Calculations on In₂GaSb₃(010) surface (Imm2, No. 44) (thickness t = 6.8 Å) with DFT (PBEsol) yield a calculated band gap of 0.0 eV. Calculations on a freestanding sheet of MoSeTe (Imm2, No. 44) (2-layer slab) with rVV10 yield a cleavage energy of 0.5 J/m². With r2SCAN meta-GGA, we obtain for Sc₃GeTe₂ (Fddd, No. 70) a lattice constant a of 8.199 Å, a lattice constant b of 11.56 Å, a lattice constant c of 24.38 Å, a density of 5.321 g/cm³, a mean distance to the nearest neighbour of 2.779 Å and a shortest distance between two atoms of 2.707 Å. With DFT (PBEsol), we obtain for a neutral vacant O site in Ba₂WAlO₆ (I4/mmm, No. 139) (30-site supercell, all Δμ = 0 relative to the elemental phases) a formation energy of 6.1 eV. Calculations on a substitutional Pt impurity at the Rh site in RhTaO₄ (P2/c, No. 13) (1 of 4 replaced) with r2SCAN meta-GGA yield a lattice constant a of 4.558 Å, a lattice constant b of 5.709 Å, a lattice constant c of 5.140 Å, a mean distance from the doped site to its 6 nearest neighbours of 2.063 Å and a change in volume per atom of 1.055 %. Calculations on a neutral vacant Sc site (site 1 of 3) in Sc₃InAl₄N₈ (Cm, No. 8) (32-site supercell, all Δμ = 0 relative to the elemental phases) with PET-OMat-S (machine-learned potential) yield a formation energy of 8.1 eV. With r2SCAN meta-GGA, we obtain for a substitutional Fe impurity at the Sn site in Ti₅Sn₃ (P6₃/mcm, No. 193) (1 of 12 replaced) a density of states within about 0.4 eV of the Fermi level of 0.833 states/eV per atom. With r2SCAN meta-GGA, we obtain for a neutral Pt-on-V antisite in Hf2V3Pt (R-3m) (24-atom cell) a density of states within about 0.4 eV of the Fermi level of 0.848 states/eV per atom. With HSE06+D3, we obtain for a freestanding sheet of SnI₂O₆F₂ (P2₁, No. 4) (1 monolayer) a calculated band gap of 5.1 eV. Measurements on bulk SnI2O6F2 (P21) find a band gap of 4.08 eV. Calculations on Ca₃Mg₂In₃(010) surface (Immm, No. 71) (thickness t = 7.4 Å) with r2SCAN meta-GGA (remark: doubtful) yield a density of states within about 0.2 eV of the Fermi level of 0.761 states/eV per atom. With MACE-MPA-0 (machine-learned potential), we obtain for Ge substituting for P (site 4 of 4) in InGa6P7 (P1) (1 in 21) a substitution energy of 0.9 eV. With rev-vdW-DF2, we obtain for RuSn8 (P-62m) a density of states within about 0.4 eV of the Fermi level of 0.595 states/eV per atom. Calculations on the (10-10) surface of Mg3Y3PtSi2 (P-62m) (6.2 Å film) with SCAN+rVV10 yield a work function of 3.1 eV. With MACE-MPA-0 (machine-learned potential), we obtain for NiAuSnSb(11-20) surface (P3m1, No. 156) (thickness t = 10.3 Å) a surface energy of 0.7 J/m². Calculations on Ta₆WMo(100) surface (I4/mmm, No. 139) (thickness t = 11.4 Å) with SOGGA (remark: doubtful) yield a density of states within about 0.2 eV of the Fermi level of 0.958 states/eV per atom. Calculations on NiPdTl₁₂ (I4/mmm, No. 139) with MACE-MPA-0 (machine-learned potential) (remark: doubtful: the cell and its end members may not have kept one structure) yield an energy of mixing from PdTl6 and NiTl6 in the P4/mmm structure of 0.764 meV/atom.